Q: What does MACE-MPA-0 (machine-learned potential) give for TaNbCrRu (P4mm)?
A: The C44 is 70.06 GPa, the polycrystalline Poisson's ratio ν (Hill average) is 0.335, the longitudinal wave speed cL in a polycrystal is 5.701 km s⁻¹, the transverse elastic wave velocity in the polycrystal is 2.843 km s⁻¹ and the θD^el is 381.6 K.

Task: estimate the SevenNet-0 (machine-learned potential) result for Ti5Ru (P4/mmm) (remark: doubtful: it relaxed to a cell whose proportions differ from the given one's by over 8%).
Answer: C44 26.59 GPa, polycrystalline Poisson's ratio ν (Hill average) 0.407, longitudinal wave speed cL in a polycrystal 4.886 km s⁻¹, transverse elastic wave velocity in the polycrystal 1.937 km s⁻¹ and θD^el 257.3 K

Task: estimate the DFT (PBEsol) result for Cu2ZnSnS4 (I-42m).
Answer: C44 41.73 GPa, polycrystalline Poisson's ratio ν (Hill average) 0.331, longitudinal wave speed cL in a polycrystal 5.054 km s⁻¹, transverse elastic wave velocity in the polycrystal 2.539 km s⁻¹ and θD^el 315.3 K
Experiment gives Cu2ZnSnS4 (I-4) a Debye temperature of 294 K (polycrystal, calorimetric, relaxation calorimetry).

Task: estimate the PET-OMAD-S (machine-learned potential) result for NbTi2SiC4 (P3m1).
Answer: C44 54.25 GPa, polycrystalline Poisson's ratio ν (Hill average) 0.331, longitudinal wave speed cL in a polycrystal 7.785 km s⁻¹, transverse elastic wave velocity in the polycrystal 3.912 km s⁻¹ and θD^el 562.4 K

Task: estimate the EAM (force field) result for Co2AgAl (P3m1).
Answer: C44 41.45 GPa, polycrystalline Poisson's ratio ν (Hill average) 0.344, longitudinal wave speed cL in a polycrystal 5.049 km s⁻¹, transverse elastic wave velocity in the polycrystal 2.462 km s⁻¹ and θD^el 341.5 K

Task: estimate the DFT (PBEsol) result for Ba2SH2 (P-3m1).
Answer: C44 21.86 GPa, polycrystalline Poisson's ratio ν (Hill average) 0.271, longitudinal wave speed cL in a polycrystal 3.952 km s⁻¹, transverse elastic wave velocity in the polycrystal 2.215 km s⁻¹ and θD^el 251.2 K

Task: estimate the PET-OMat-S (machine-learned potential) result for Ag2MnSnBr6 (R-3).
Answer: C44 8.01 GPa, maximum zone-centre phonon frequency ω_max of the modelled cell 146.5 cm-1, polycrystalline Poisson's ratio ν (Hill average) 0.362, longitudinal wave speed cL in a polycrystal 2.776 km s⁻¹, transverse elastic wave velocity in the polycrystal 1.290 km s⁻¹ and θD^el 140.2 K

Task: estimate the DFT (PBEsol) result for TiVWMn (F-43m).
Answer: C44 56.78 GPa, polycrystalline Poisson's ratio ν (Hill average) 0.355, longitudinal wave speed cL in a polycrystal 5.604 km s⁻¹, transverse elastic wave velocity in the polycrystal 2.653 km s⁻¹ and θD^el 373.6 K

Task: estimate the MACE-MPA-0 (machine-learned potential) result for CaZn7O8 (P3m1).
Answer: C44 30.14 GPa and polycrystalline Poisson's ratio ν (Hill average) 0.373

Q: What does SevenNet-l3i5 (machine-learned potential) give for HgZn2SSe2 (I-4m2)?
A: The C44 is 23.85 GPa, the polycrystalline Poisson's ratio ν (Hill average) is 0.350, the longitudinal wave speed cL in a polycrystal is 3.649 km s⁻¹, the transverse elastic wave velocity in the polycrystal is 1.752 km s⁻¹ and the θD^el is 201.5 K.

Task: estimate the Stillinger-Weber (force field) result for Cd3SSeTe (P63mc).
Answer: C44 26.46 GPa, polycrystalline Poisson's ratio ν (Hill average) 0.268, longitudinal wave speed cL in a polycrystal 3.947 km s⁻¹, transverse elastic wave velocity in the polycrystal 2.224 km s⁻¹ and θD^el 240.8 K

Task: estimate the SevenNet-0 (machine-learned potential) result for Co5Al (P-62m).
Answer: C44 65.15 GPa, polycrystalline Poisson's ratio ν (Hill average) 0.342, longitudinal wave speed cL in a polycrystal 5.894 km s⁻¹, transverse elastic wave velocity in the polycrystal 2.889 km s⁻¹ and θD^el 432.3 K

Task: estimate the SevenNet-l3i5 (machine-learned potential) result for Ag2InBS4 (I-4).
Answer: C44 20.40 GPa, polycrystalline Poisson's ratio ν (Hill average) 0.384, longitudinal wave speed cL in a polycrystal 4.299 km s⁻¹, transverse elastic wave velocity in the polycrystal 1.863 km s⁻¹ and θD^el 227.7 K

Q: What does DFT (PBEsol) give for MgHgPb2P4 (I-4)?
A: The C44 is 32.06 GPa, the maximum zone-centre phonon frequency ω_max of the modelled cell is 352.8 cm-1, the polycrystalline Poisson's ratio ν (Hill average) is 0.317, the longitudinal wave speed cL in a polycrystal is 3.790 km s⁻¹, the transverse elastic wave velocity in the polycrystal is 1.964 km s⁻¹ and the θD^el is 219.9 K.

Task: estimate the PET-OMat-S (machine-learned potential) result for Hf2CuZn6 (P-3m1).
Answer: C44 29.70 GPa, polycrystalline Poisson's ratio ν (Hill average) 0.385, longitudinal wave speed cL in a polycrystal 3.790 km s⁻¹, transverse elastic wave velocity in the polycrystal 1.641 km s⁻¹ and θD^el 219.7 K

Task: estimate the PET-OMat-S (machine-learned potential) result for WMo2Co2 (I4mm).
Answer: C44 83.51 GPa, polycrystalline Poisson's ratio ν (Hill average) 0.348, longitudinal wave speed cL in a polycrystal 5.375 km s⁻¹, transverse elastic wave velocity in the polycrystal 2.594 km s⁻¹ and θD^el 362.1 K

Q: What does MACE-MPA-0 (machine-learned potential) give for Sc2CoAl3 (P63/mmc)?
A: The C44 is 72.53 GPa, the polycrystalline Poisson's ratio ν (Hill average) is 0.255, the longitudinal wave speed cL in a polycrystal is 7.135 km s⁻¹, the transverse elastic wave velocity in the polycrystal is 4.093 km s⁻¹ and the θD^el is 530.4 K.

Task: estimate the PET-OMAD-S (machine-learned potential) result for V3Zn3Al (P63/m).
Answer: C44 38.66 GPa, polycrystalline Poisson's ratio ν (Hill average) 0.345, longitudinal wave speed cL in a polycrystal 5.469 km s⁻¹, transverse elastic wave velocity in the polycrystal 2.663 km s⁻¹ and θD^el 374.2 K

Q: What does DFT (PBEsol) give for K2SrCr2O8 (R-3m)?
A: The C44 is 18.88 GPa, the polycrystalline Poisson's ratio ν (Hill average) is 0.321, the longitudinal wave speed cL in a polycrystal is 4.361 km s⁻¹, the transverse elastic wave velocity in the polycrystal is 2.239 km s⁻¹ and the θD^el is 304.5 K.

Q: What does BEEF-vdW give for chalcopyrite AgAlTe2?
A: The C44 is 20.76 GPa, the polycrystalline Poisson's ratio ν (Hill average) is 0.328, the longitudinal wave speed cL in a polycrystal is 3.432 km s⁻¹, the transverse elastic wave velocity in the polycrystal is 1.736 km s⁻¹ and the θD^el is 182.2 K.

Task: estimate the DFT (PBEsol) result for MnPbTeO6 (P312) (remark: not the ground state).
Answer: C44 42.97 GPa, largest local spin magnetic moment μ_spin 2.471 Bohr magnetons, polycrystalline Poisson's ratio ν (Hill average) 0.302, longitudinal wave speed cL in a polycrystal 5.107 km s⁻¹, transverse elastic wave velocity in the polycrystal 2.718 km s⁻¹ and θD^el 379.8 K

Task: estimate the PET-OMat-S (machine-learned potential) result for Ag8Sn (I4/mmm).
Answer: C44 31.26 GPa, polycrystalline Poisson's ratio ν (Hill average) 0.394, longitudinal wave speed cL in a polycrystal 3.310 km s⁻¹, transverse elastic wave velocity in the polycrystal 1.387 km s⁻¹ and θD^el 176.6 K

Q: What does PET-OMat-S (machine-learned potential) give for NiIn6Bi2 (P-62m)?
A: The C44 is 14.93 GPa, the polycrystalline Poisson's ratio ν (Hill average) is 0.377, the longitudinal wave speed cL in a polycrystal is 2.814 km s⁻¹, the transverse elastic wave velocity in the polycrystal is 1.252 km s⁻¹ and the θD^el is 140.7 K.

Q: What does PET-OMAD-S (machine-learned potential) give for ScHfAu4 (P4/mmm)?
A: The C44 is 65.60 GPa and the polycrystalline Poisson's ratio ν (Hill average) is 0.348.